{"compound": "TaW2N3", "space_group": "No. 156", "system": "point defect C_N (site 3 of 6), 1 in every 24 substituted", "method": "PBEsol", "DOS within ~0.4 eV of EF [states/eV per atom]": 0.598}
{"compound": "In5GaSe3S3", "space_group": "Cm", "system": "sheet, 1 layer", "method": "r²SCAN+D3(BJ)", "EA [eV]": 4.28}
{"compound": "gallium antimonide (GaSb)", "space_group": "No. 136", "method": "HSE06", "computed energy gap [eV]": 0.71, "experiment": "GaSb (F-43m): band gap 0.8 eV (80 K, optical absorption edge)"}
{"compound": "C14 TiCr2", "system": "(10-10) surface plane, thickness t = 8.4 Å", "method": "r²SCAN+rVV10", "DOS within ~0.2 eV of EF [states/eV per atom]": 1.103}
{"compound": "UReB4", "space_group": "Cmmm", "method": "HSE06", "DOS within ~0.4 eV of EF [states/eV per atom]": 0.393}
{"compound": "BaMgBi2O5", "space_group": "No. 71", "method": "TPSS", "conduction-band effective mass [m0]": 0.34}
{"compound": "Si2Te", "space_group": "No. 63", "system": "freestanding sheet, 2L", "method": "HLE17", "EA [eV]": 4.83}
{"compound": "Ba2AuN", "space_group": "No. 166", "system": "(11-20) surface plane, thickness t = 14.0 Å", "method": "r2SCAN", "surface energy γ [J m⁻²]": 0.50}
{"compound": "RhTeBr", "space_group": "C2/m", "system": "sheet, 3 layers", "method": "LDA", "ionization energy [eV]": 5.31}
{"compound": "CoNi3Cu2", "space_group": "No. 99", "system": "(1 1 0) surface plane, thickness t = 5.2 Å", "method": "PBEsol", "surface energy γ [J m⁻²]": 2.48}
{"compound": "ZrSnS2Se2", "space_group": "No. 8", "method": "r2SCAN", "unit cell dimension a [Å]": 13.14, "b-axis lattice constant [Å]": 7.561, "c lattice constant [Å]": 7.509}
{"compound": "Y2AuSi2", "system": "(100) surface slab, thickness ≈ 10 Å, indices referred to the ordered cell, La substituted for the outermost Y", "method": "MS0", "computed energy gap [eV]": 0.00}
{"compound": "MgScCo4B4", "space_group": "No. 123", "system": "point defect V_Sc^{0}, 40-atom simulation cell, with respect to the elemental phases", "method": "r2SCAN", "defect formation energy [eV]": 4.42}
{"compound": "RbBeCl3", "space_group": "No. 36", "system": "(0 1 0) surface plane, thickness t = 6.9 Å", "method": "PBEsol", "ionization energy [eV]": 6.75}
{"compound": "lutetium(III) telluride (Lu2Te3)", "space_group": "No. 148", "system": "(11-20) surface plane, thickness t = 14.6 Å", "method": "r2SCAN", "ionization energy [eV]": 5.87}
{"compound": "Fe5Co2Pt2Ni", "space_group": "No. 99", "system": "(1 1 0) surface plane, thickness t = 5.7 Å", "method": "PBEsol", "remark": "doubtful", "DOS within ~0.2 eV of EF [states/eV per atom]": 0.862, "spin polarisation of the electronic states near the Fermi level [%]": -57.10}
{"compound": "orthorhombic strontium stannate", "space_group": "No. 62", "system": "point defect Y_Sr, 1 in every 8 substituted", "method": "r2SCAN", "energy of substitution [eV]": -0.34}
{"compound": "Ca2AlF8", "system": "(100) surface slab, with a thickness of about 13 Å, orientation given in the ordered crystal's own axes", "method": "r2SCAN", "DOS within ~0.2 eV of EF [states/eV per atom]": 0.996}
{"compound": "Cs2CaICl3", "space_group": "Immm", "method": "M06-2X", "computed energy gap [eV]": 7.21}
{"compound": "CaCu3Si2Ge2O12", "space_group": "No. 12", "method": "LDA", "remark": "doubtful", "conduction-band effective mass [m0]": 5.51}
{"compound": "Sc4RhPd2Ga", "space_group": "No. 166", "system": "(10-10) surface plane, thickness t = 6.7 Å", "method": "r²SCAN+SOC", "DOS within ~0.2 eV of EF [states/eV per atom]": 0.724}
{"compound": "Fe3PtNi2", "space_group": "Cmmm", "method": "MACE-MPA-0 (machine-learned potential)", "bulk modulus K [GPa]": 180}
{"compound": "KZnP", "space_group": "No. 194", "system": "(11-20) surface plane, thickness t = 6.1 Å", "method": "r2SCAN", "ionization energy [eV]": 4.07}
{"compound": "SrYCuSe3", "space_group": "No. 63", "system": "point defect Pb_Cu, 1 in every 6 substituted", "method": "HSE06", "computed largest energy gap near the Fermi level [eV]": 1.528, "computed electronic gap between occupied and empty levels [eV]": 0.000}